* ordered In₀.₅Ga₀.₅Se, sheet: GGA-PBE calculated lowest direct bandgap 1.520 eV
* K6ZnS4 in P63mc, -0.75% uniaxial strain along [11-20]: HSE06@PBE calculated lowest direct bandgap 3.069 eV
* 2H-MoTe₂ in P6₃/mmc, under 1 GPa pressure: HSE06@PBE calculated lowest direct bandgap 1.482 eV; vs lab value: MoTe2 (P63/mmc): smallest direct gap 1.06 eV (roughly, as the A exciton's energy, at an unstated temperature, by spectroscopic ellipsometry, on exfoliated multilayer flakes)
* In₅AlP₆ in P4̄m2: GGA-PBEsol calculated lowest direct bandgap 0.884 eV
* InTaC₂ in P6₃mc, keeping the InVC₂ lattice: HSE calculated lowest direct bandgap 1.840 eV
* Cs₂RbBiF₆ in Fm3̄m: r²SCAN calculated lowest direct bandgap 5.446 eV
* ordered Zn₀.₅Hg₀.₅I₂ in P4̄m2, uniaxially strained by -2.4% along [100]: PBE+D3 calculated lowest direct bandgap 1.568 eV
* W₂MoO₉ in Cmmm, [001], [010] shear strain component = +2.25%: HSE06@PBE calculated lowest direct bandgap 2.603 eV
* ordered ZnS₀.₅Te₀.₅ in P4̄m2, (110)-plane biaxial strain: -2.25%: GGA-PBE calculated lowest direct bandgap 0.888 eV
* InGaAlP₃ in P3m1, (0001)-plane biaxial strain: -1%: GGA-PBEsol calculated lowest direct bandgap 1.143 eV
* InS, sheet, on the lattice of InSe: PW91 calculated lowest direct bandgap 1.411 eV
* ordered CdSe₀.₅Te₀.₅ in R3m: r²SCAN calculated lowest direct bandgap 0.646 eV
* galena (PbS): r²SCAN calculated lowest direct bandgap 0.703 eV; vs lab value: smallest direct gap 0.41 eV (rocksalt, 300 K)
* AsScSeTe₂ in R3m: GW (G0W0 from PBE) calculated lowest direct bandgap 0.460 eV
* SiC in P6̄m2, (0001)-plane biaxial strain: +1.2%: GFN1-xTB (tight binding) calculated lowest direct bandgap 2.177 eV; vs lab value: unstrained SiC (3C, F-43m): smallest direct gap 6.0 eV (298 K)
* 2H-WTe2 in P63/mmc: SCAN calculated lowest direct bandgap 1.037 eV